Task: estimate the PET-MAD-S 1.6 (machine-learned potential) result for La2AuGe3Si3 [Amm2] (at 2 GPa).
Answer: volume per atom 21.3 Å³ per atom

Task: estimate the PBEsol result for Cr2VAs2I2 [C2/m] (-1% biaxial strain in the (001) plane).
Answer: volume per atom 22.1 Å³ per atom

Task: estimate the SevenNet-0 (machine-learned potential) result for InCu3O2 (indium copper oxide) [Pmma].
Answer: bulk elastic modulus 75 GPa

Task: estimate the HSE06@PBE result for WMoSe2Te2 [P-6m2] (+2.4% biaxial strain in the (0001) plane, other dimensions held) (remark: doubtful: the step to a band edge, which was taken from another method's bands, may not hold here).
Answer: computed minimum direct energy gap 0.781 eV

Task: estimate the PBE+D3(BJ) result for a free-standing 2D crystal of WMo2SnTe8 (tungsten molybdenum tin telluride) (+2.25% uniaxial strain in its plane, at right angles to a shortest lattice vector, other dimensions held).
Answer: D(E) averaged from about 0.2 eV below to about 0.2 eV above E_F 0.516 states/eV per atom, elastic strain energy 3.518 meV atom⁻¹ and 2D uniaxial stress σ (positive in tension) 2.803 N/m

Task: estimate the PBEsol result for MgZn3O4 (magnesium zinc oxide) [Pmm2] (+0.8% uniaxial strain along [100]).
Answer: elastic strain energy 0.283 meV atom⁻¹ and σ_uniaxial (tensile > 0) 0.907 GPa

Task: estimate the SevenNet-l3i5+D3(BJ) (machine-learned potential) result for α-arsenic (-1.2% uniaxial strain along [1-100]).
Answer: elastic strain energy 0.688 meV atom⁻¹ and σ_uniaxial (tensile > 0) -0.848 GPa

Task: estimate the rev-vdW-DF2 result for BAs [P63/mmc] (-1% biaxial strain in the (0001) plane) (remark: without LO-TO splitting).
Answer: maximum zone-center phonon frequency (no LO-TO splitting) 845 1/cm
Experimentally, unstrained BAs (zinc blende, F-43m) has a highest zone-centre phonon of 698 cm⁻¹ (single crystal, 294 K, Raman spectroscopy).

Task: estimate the Stillinger-Weber (force field) result for CdZn2S3 [I-4m2] (+2% biaxial strain in the (001) plane).
Answer: volume per atom 21.7 Å³ per atom

Q: What does GFN1-xTB (tight binding) give for SnSi4 (tin silicide) [Cm] (-1.2% biaxial strain in the (001) plane)?
A: The volume per atom is 23.3 Å³ per atom.

Q: What does PBEsol give for Ba4Mg2In2Si3Ge [Fmm2] (+0.5% uniaxial strain along [001])?
A: The volume per atom is 29.9 Å³ per atom.

Task: estimate the LDA result for zirconium ditelluride [P-3m1] (-2% biaxial strain in the (0001) plane).
Answer: volume per atom 27.4 Å³ per atom

Task: estimate the r2SCAN result for ScInN2 (scandium indium nitride) [P4/mmm] (+1% uniaxial strain along [110]).
Answer: volume per atom 12.2 Å³ per atom

Q: What does PBE+U give for EuAu2CdGe (europium gold cadmium germanide) [P4/nmm]?
A: The a-axis lattice constant is 6.457 Å and the cell length c is 5.655 Å.

Q: What does MACE-MPA-0 (machine-learned potential) give for HgBa2CoO4 (mercury barium cobalt oxide) [P4/mmm]?
A: The arithmetic mean of the Voigt and Reuss shear moduli is 22.09 GPa, the E_Hill is 58.78 GPa, the elastic modulus C11 is 108.7 GPa, the elastic modulus C12 is 47.58 GPa, the elastic modulus C13 is 42.39 GPa and the elastic modulus C33 is 61.70 GPa.

Task: estimate the PBEsol result for NaWO3 [Pm-3m] (remark: doubtful).
Answer: D(E) averaged from about 0.2 eV below to about 0.2 eV above E_F 0.194 states/eV per atom

Q: What does PBE give for Er2MnSi2 (erbium manganese silicide) [C2/m]?
A: The a-axis lattice constant is 10.57 Å, the unit-cell edge length b is 4.143 Å, the cell length c is 9.923 Å and the conventional unit cell angle β is 118.3 °.

Task: estimate the GFN1-xTB (tight binding) result for TiNbS4 (titanium niobium sulfide) [Cmmm].
Answer: computed E_gap 0.00 eV

Q: What does r2SCAN give for body-centered cubic niobium?
A: The D(E) averaged from about 0.2 eV below to about 0.2 eV above E_F is 1.436 states/eV per atom and the average electron speed at the Fermi level is 5.844 10⁵ m/s.

Task: estimate the r2SCAN+rVV10 result for W3MoTe8 (tungsten molybdenum telluride) [P-6m2].
Answer: conduction-band effective mass 0.46 m0

Task: estimate the PBE result for ScGaO3 (scandium gallium oxide) [R3c].
Answer: computed E_gap 3.65 eV

Q: What does PBEsol give for SrSc2NbO6 [R32]?
A: The volume per atom is 12.5 Å³ per atom.

Task: estimate the PBE+D3(BJ) result for VPtSSe3 [P3m1].
Answer: volume per atom 19.4 Å³ per atom

Task: estimate the PBEsol result for InGaAl2O6 [Cm] (+3% biaxial strain in the (100) plane).
Answer: conduction-band effective mass 0.28 m0

Task: estimate the WC result for Pb2OS [R-3m].
Answer: volume per atom 21.3 Å³ per atom

Task: estimate the PBE result for hexagonal-diamond germanium (+4.5% shear strain between [1-100] and [0001]) (remark: without LO-TO splitting).
Answer: maximum zone-center phonon frequency (no LO-TO splitting) 282 1/cm
In the lab, unstrained Ge (4-layer polytype, P63/mmc) shows a highest zone-centre phonon of 299 cm⁻¹ (powder, Raman).

Q: What does PBEsol give for Ba2TaIrO6 (barium tantalum iridium oxide) [P4/mmm] (+4.5% biaxial strain in the (001) plane)?
A: The volume per atom is 14.3 Å³ per atom.

Q: What does r2SCAN give for a free-standing 2D crystal of InGe2SbS5 (remark: doubtful)?
A: The ionization energy is 6.18 eV.

Task: estimate the SevenNet-l3i5 (machine-learned potential) result for MoP [P-6m2] (-2% biaxial strain in the (10-10) plane) (remark: without LO-TO splitting).
Answer: maximum zone-center phonon frequency (no LO-TO splitting) 381 1/cm
Experiment gives unstrained MoP (P-6m2) a highest zone-centre phonon of 409 cm⁻¹ (single crystal, Raman at room temperature).

Q: What does r2SCAN give for a free-standing 2D crystal of ReSTe?
A: The D(E) averaged from about 0.2 eV below to about 0.2 eV above E_F is 0.908 states/eV per atom.

Task: estimate the PBE result for Sb3AlN3As [P3m1] (remark: doubtful: it includes the strain energy of another functional's geometry).
Answer: E_f 0.14 eV atom⁻¹

Task: estimate the PBEsol result for ThRu2Sn2 [I4/mmm].
Answer: elastic modulus C33 218.8 GPa, elastic modulus C44 39.08 GPa and ν_H 0.404